[HSE06@PBE] LaBiAl2O6 (P4/mmm): calculated band-gap energy = 4.5 eV
[PBEsol] γ-Si3N4 (Fd-3m), +1.6% biaxial strain in the (001) plane: calculated band-gap energy = 3.0 eV [experiment: unstrained Si3N4 (c (cubic), Fd-3m): band gap 4.8 eV]
[r2SCAN] C3Si (P-4m2): atomic volume = 8 Å³ per atom
[LDA] TiW3 (P2/m), +0.75% uniaxial strain along [001]: maximum distance from Ti to its first-shell neighbors = 2.721 Å, average transverse strain = -0.255 %
[PBE0] InAlN2 (P3m1): calculated band-gap energy = 2.9 eV [experiment: Al0.5In0.5N (alloy, wurtzite, P63mc): optical gap 2.56 eV (film, sputtered on sapphire, degenerate n-type 10^20-10^21 cm-3, Burstein-Moss shifted)]
[PBE+D3(BJ)] TiGeS3Se (P3m1): E_f = -0.8 eV atom⁻¹
[PBE+D3(BJ)] Hf2ZrSe6 (P-31m): atomic volume = 24 Å³ per atom
[rev-vdW-DF2] Ti2Sn3S10 (C2/m), +2.25% uniaxial strain along [010], other dimensions held: elastic strain energy = 4.388 meV per atom, uniaxial stress (tension positive) = 2.781 GPa
[PBEsol] SiGe (P3m1), -1.5% biaxial strain in the (11-20) plane: elastic strain energy = 5.851 meV per atom, average in-plane normal stress (+ tensile, − compressive) = -2.881 GPa
[PBE] matlockite-type SrFBr (P4/nmm), -3% uniaxial strain along [110], other dimensions held: lowest optical phonon frequency at Γ (imaginary shown as negative) = 84.96 cm-1, relative permittivity εr (electronic contribution, averaged over directions) = 3.214, long-wavelength index of refraction (isotropic average) = 1.793 [experiment: unstrained SrFBr (P4/nmm): refractive index 1.728 (powder, at 589 nm, in the basal plane, grain immersion in white light)]
[r2SCAN] Al2AsSb (R3m): electron effective mass = 0.13 m₀
[PET-OMAD-S (machine-learned potential)] LaAgPbSb (P4/nmm): bulk elastic modulus = 58 GPa